DFT results

[DFT (PBE)] MoSeS, sheet: CBM depth below vacuum = 3.8 eV
[DFT (PBEsol)] InGaPAs (P3m1), (11-20) surface, 8.1 Å film: CBM depth below vacuum = 3.8 eV
[rev-vdW-DF2] PbBr2 (R-3m), sheet, 3 layers: CBM depth below vacuum = 4.5 eV
[DFT (PBE)] orthorhombic perovskite SZO (No. 62), (001) surface plane, 5.8 Å film: CBM depth below vacuum = 2.0 eV
[LDA+SOC] 2H-tin(IV) sulfide (No. 164), 2D form, 1 layer: CBM depth below vacuum = 5.5 eV; vs measured: SnS2 (P-3m1): electron affinity = 4.16 eV (single crystal, 300 K, slight surface contamination, possible band bending, XPS and IPES)
[optB86b-vdW] BiSbSTe2 (No. 160), 2D form, 1 layer (remark: doubtful): CBM depth below vacuum = 4.1 eV
[PBE+D3(BJ)+U] ZnO (F-43m), (110) surface, 9.8 Å film: CBM depth below vacuum = 4.7 eV; vs measured: ZnO (P63mc): electron affinity = 4.3 eV
[DFT (PBEsol)] MnCdTe2 (No. 156), (11-20) surface plane, 9.0 Å film (remark: not the ground state): CBM depth below vacuum = 4.4 eV
[optB88-vdW] In2BrI (Amm2), (010) surface, 11.6 Å film: CBM depth below vacuum = 3.5 eV
[DFT (LDA)] beta-Ga2Se3 (Cc), (010) surface, 12.0 Å film: CBM depth below vacuum = 4.4 eV
[optB88-vdW] MgPbSSe (No. 160), (11-20) surface plane, 8.0 Å film: CBM depth below vacuum = 3.5 eV
[rSCAN] Na2BrF (No. 123), (110) surface plane, 11.2 Å film: CBM depth below vacuum = 1.8 eV
[hybrid DFT (HSE06)] boron nitride (No. 187), 2D form, 4 layers (remark: doubtful): CBM depth below vacuum = 0.9 eV; vs measured: BN (cubic, F-43m): electron affinity = -0.3 eV
[PBE+D3(BJ)] AgKTe (No. 129), (100) surface plane, 9.4 Å film: CBM depth below vacuum = 2.5 eV
[DFT (PBE)] scandium aluminate (No. 161), (11-20) surface plane, 5.1 Å film: CBM depth below vacuum = 2.9 eV
[DFT (PBEsol)] AlGaNAs (No. 156), (11-20) surface plane, 7.0 Å film: CBM depth below vacuum = 4.0 eV
[RPBE] Cd3SSe2 (No. 164), (11-20) surface plane, 7.9 Å film: CBM depth below vacuum = 4.4 eV
[DFT (LDA)] InYTe2Cl2 (No. 7), 2D form, 2 layers (remark: doubtful): CBM depth below vacuum = 4.2 eV
[DFT (PBE)] ordered W0.5Mo0.5Te2 (No. 12), 2D form, 1 layer: CBM depth below vacuum = 3.6 eV
[DFT (r2SCAN)] Ga2AlAs3 (Imm2), (100) surface, 4.0 Å film: CBM depth below vacuum = 3.6 eV
[DFT (PBE)] ordered AlAs0.5Sb0.5 (No. 160), (11-20) surface plane, 8.5 Å film: CBM depth below vacuum = 4.1 eV
[hybrid DFT (HSE06)] CdPbS2 (No. 31), (100) surface plane, 3.9 Å film: CBM depth below vacuum = 3.4 eV
[DFT (PBEsol)] ordered Ga0.2Al0.8As (No. 82), (100) surface plane, 9.0 Å film: CBM depth below vacuum = 4.4 eV
[PBE+D3] monoclinic gallium(III) oxide, (100) surface plane, 17.9 Å film: CBM depth below vacuum = 4.8 eV; vs measured: electron affinity = 4 eV (single crystal, (100) face, photoemission spectroscopy)